First-principles data

intermetallic WRh (space group Pmma) by r2SCAN+D3(BJ) => volume 14.5 Å³ per atom
Al₂GeS (space group I4̄2d) by PBEsol => volume 21.8 Å³ per atom
trigonal BaSi₂ (space group P3̄m1), under 4 GPa pressure by OFR2 => volume 23.4 Å³ per atom [lab value: BaSi2 (P-3m1) at ambient pressure: volume = 25.20 Å³/atom (diffraction)]
intermetallic Ti₂CuAl₃ (space group R3̄m) by r2SCAN+D3(BJ)-ATM => volume 14.9 Å³ per atom
Ca2TlIO6 (space group R3) by r2SCAN => volume 15.5 Å³ per atom
LaCu2Ga2 (space group I4/mmm) by LDA => volume 17.5 Å³ per atom
copper arsenide Cu₃As (space group P6₃22) by vdW-DF-C09 => volume 14.8 Å³ per atom [lab value: Cu3As (P-3c1): volume = 13.48 Å³/atom (diffraction)]
ordered Ca₂NCl₀.₅I₀.₅ (space group P6̄m2), under 2 GPa pressure by HSE06 => volume 20.2 Å³ per atom
C15 NbCo₂, ε_[111] = +3%, uniaxial by PBEsol => volume 12.4 Å³ per atom [lab value: unstrained NbCo2 (Fd-3m): volume = 12.95 Å³/atom (diffraction)]
zirconium phosphide Zr₂P (space group P4/nmm) by PBEsol => volume 18.0 Å³ per atom
Ag2HgO4 (space group I41/a) by r2SCAN => volume 12.8 Å³ per atom
calcium tin oxide Ca₂SnO₄ (space group Pbam) by PET-MAD-S 1.6 (machine-learned potential) => volume 13.0 Å³ per atom [lab value: volume = 13.02 Å³/atom (diffraction)]
Mo₆BGe₂ (space group P3̄1m) by LDA => volume 15.7 Å³ per atom
intermetallic ZrAuZn (space group P6₃/mmc) by PBEsol => volume 17.1 Å³ per atom
Al₂S₂Se (space group Imm2) by PBEsol => volume 22.3 Å³ per atom
chalcopyrite MgSiAs₂ by PBEsol => volume 23.4 Å³ per atom